Computed values

Calculations on CsVO3 [Pbcm] with revTPSS yield an energy of formation of -2.3 eV/atom. With r2SCANh, we obtain for cubic perovskite barium iridate an energy of formation of -1.7 eV/atom. Calculations on orthorhombic aluminum tungstate with PBE+D3 (remark: D3 may have made this false) yield an energy of formation of -2.4 eV/atom. With BEEF-vdW, we obtain for Heusler Ru₂VSi an energy of formation of -0.6 eV/atom. Calculations on hydrophilite (calcium chloride) with PBE+D3 yield an energy of formation of -2.6 eV/atom. In experiments on it, the formation enthalpy is -795 kJ/mol, or -2.747 eV/atom (298.15 K). With LAK, we obtain for monoclinic cobalt phosphorus trisulfide [C2/m] an energy of formation of -0.4 eV/atom. With HSE06+D3, we obtain for trigonal cesium antimony chloride [P321] an energy of formation of -1.6 eV/atom. Calculations on hexagonal Cs₂W₃O₉(TeO₃) [P6₃] with vdW-DF3-opt2 yield an energy of formation of -2.2 eV/atom. With DFT-r2SCAN, we obtain for rhombohedral bismuth ferrite an energy of formation of -1.5 eV/atom. With rev-vdW-DF2, we obtain for Bi2Mo3O12 [P21/c] an energy of formation of -1.9 eV/atom. With DFT-HSE06, we obtain for zinc-blende aluminum phosphide an energy of formation of -0.7 eV/atom. In the lab, AlP (F-43m) shows a formation enthalpy of -164.4 kJ/mol (zincblende, 298.15 K). With revPBE, we obtain for CsCl-type ruthenium aluminide an energy of formation of -0.6 eV/atom. In the lab, it shows a formation enthalpy of -109 kJ/mol, or -0.5649 eV/atom (calorimetry).